formula & symmetry & case & theory & remark & result & expt. \\
\hline
orthorhombic NbVSi2 & Pmmm, no. 47 & - & DFT (r2SCAN) & - & formation energy per atom -0.29 eV per atom & - \\
monoclinic Li2N3 & C2/m, no. 12 & - & SCAN & - & computed bandgap 0.00 eV & - \\
LaHo3N4 & Pm-3m & on the lattice of YHo3N4 & DFT-PBEsol & - & avg. NN distance rNN 2.409 angstrom; mean distance between the lanthanum site and the 6 closest atoms 2.409 angstrom & - \\
hexagonal NbN (niobium(III) nitride) & P63mc, no. 186 & - & MACE-MPA-0 (machine-learned potential) & - & volume per atom 13.0 Å³/atom & NbN (Fm-3m): volume = 10.50 Å³/atom (diffraction) \\
monoclinic Pb3ZrTi2O9 & Pm, no. 6 & - & DFT (r2SCAN) & - & computed bandgap 2.44 eV & - \\
VMoN2 & P-6m2 & +1% biaxial strain in the (0001) plane & MACE-MPA-0 (machine-learned potential) & without LO-TO splitting & highest Γ-point phonon frequency 556 1/cm & - \\
monoclinic HfZrSi3 & Cc, no. 9 & under biaxial strain of -2.4% in the (001) plane & PET-OMat-S (machine-learned potential) & - & volume per atom 16.2 Å³/atom & - \\
trigonal ordered Ta1.5Nb1.5C2 & P3m1, no. 156 & - & PET-OMAD-S (machine-learned potential) & - & lowest q = 0 optical phonon frequency ν_opt (minus sign if imaginary) -55.99 1/cm & - \\
trigonal AsSbNP & P3m1, no. 156 & - & PBE+D3(BJ) & - & ρ 4.957 g/cm^3; avg. NN distance rNN 2.293 angstrom; length of lattice vector a 3.567 angstrom; length of lattice vector c 7.349 angstrom; mean distance between the arsenic site and the 3 closest atoms 2.063 angstrom & - \\
dhcp palladium & - & - & SevenNet-l3i5 (machine-learned potential) & - & K0 165 GPa & Pd (cubic, Fm-3m): bulk modulus = 193.06 GPa (298 K) \\
rhombohedral NiAl3 (nickel trialuminide) & R-3m, no. 166 & - & DFT (r2SCAN) & doubtful & mean density of states in a window of roughly ±0.2 eV centred on EF 0.263 states/eV per atom & - \\
hexagonal TiO2 (titanium(IV) oxide) & P6222, no. 180 & under biaxial strain of -1% in the (10-10) plane & DFT-PBE & - & ΔE vs. the undeformed cell 1.223 meV per atom; average in-plane stress (tensile positive) -0.865 GPa & - \\
monoclinic Ti2SiTe6 & C2/m, no. 12 & under biaxial strain of +1% in the (001) plane & PBE+D3(BJ) & - & length of lattice vector a 20.34 angstrom; b 3.664 angstrom; length of lattice vector c 6.259 angstrom; ρ 6.335 g/cm^3; avg. NN distance rNN 2.730 angstrom; shortest Ti–X distance (X in the first shell) 2.737 angstrom & - \\
layered hexagonal aluminium nitride & - & uniaxial strain ε = -2.4% along [0001] & DFT-PBE & - & average transverse strain 0.638 % & - \\
monoclinic Ni3CdGe4S8 & Pm, no. 6 & - & DFT (r2SCAN) & doubtful: it includes the strain energy of another functional's geometry & formation energy per atom -0.24 eV per atom & - \\
trigonal ordered Hg0.5Zn0.5S & P3m1, no. 156 & 6 GPa & DFT (LDA) & - & ΔV/V -6.898 % & - \\
hexagonal Ga2ScN3 & P63mc, no. 186 & uniaxial strain ε = +1.6% along [11-20] & CHGNet 0.3.0+D3(BJ) (machine-learned potential) & - & volume per atom 12.4 Å³/atom & - \\
monoclinic YGaAlN3 & Cc, no. 9 & - & hybrid DFT (HSE06) & - & computed bandgap 3.59 eV & - \\
triclinic RbKAs2F12 & P-1, no. 2 & - & PET-MAD-S 1.6 (machine-learned potential) & - & K0 20 GPa & - \\
gamma-GeTe & Pnma & - & r2SCAN+rVV10 & - & computed bandgap 0.21 eV & GeTe (amorphous): optical gap = 0.5 eV (300 K, photon energy where absorption coefficient is 100 cm-1, optical absorption) \\
tetragonal Pb2AlNbO6 & P4/mmm, no. 123 & under biaxial strain of -1% in the (001) plane & HSE06@PBE & - & computed Eg^dir 2.536 eV & - \\
PbMnI4 & R-3m & +0.5% biaxial strain in the (0001) plane & PBE+D3(BJ) & - & strain component in the direction normal to (0001) -0.359 % & - \\
rhombohedral ordered Hf0.4Zr0.6C & R-3m, no. 166 & uniaxial strain ε = -1% along [1-100] & PET-OMAD-S (machine-learned potential) & - & volume per atom 12.5 Å³/atom & - \\
β-tridymite SiO2 & P63/mmc & - & DFT-PBEsol & doubtful & directionally averaged hole effective mass (harmonic mean) 1.450 m0 & - \\
trigonal Al4Te2SeS & P3m1, no. 156 & uniaxial strain ε = +2% along [1-100] & PBE+D3(BJ) & - & directionally averaged hole effective mass (harmonic mean) 0.368 m0; ΔE vs. the undeformed cell 2.384 meV per atom; uniaxial stress σ (positive in tension) 1.464 GPa & - \\
Hf2Ti2TaN5 & R3m & - & SevenNet-0 (machine-learned potential) & - & volume per atom 10.7 Å³/atom & - \\
WMoN2 & P-3m1 & - & SevenNet-l3i5 (machine-learned potential) & - & modulus of rigidity (Hill average) 123.1 GPa; VRH Young's modulus 327.3 GPa; elastic constant C11 472.5 GPa; elastic constant C12 246.7 GPa; elastic constant C13 210.6 GPa; elastic constant C33 617.8 GPa & - \\
2H delafossite copper indium oxide & - & under biaxial strain of -1.2% in the (0001) plane & DFT (LDA) & - & computed Eg^dir 0.859 eV & - \\
tetragonal SrFe2SnO6 & P4/mmm, no. 123 & - & hybrid DFT (HSE06) & - & max. atomic spin moment ms 3.571 μB & - \\
orthorhombic AlTaN2O & Fmmm, no. 69 & - & DFT-PBEsol & - & volume per atom 11.8 Å³/atom & - \\
cubic MnSO4 (manganous sulfate) & F-43m, no. 216 & 1.5 GPa & DFT (r2SCAN) & - & net spin moment 0.83 μ_B/atom & - \\
PbHfNP & - & isolated sheet, -3% in-plane biaxial strain & DFT (LDA) & doubtful & work function 5.46 eV & - \\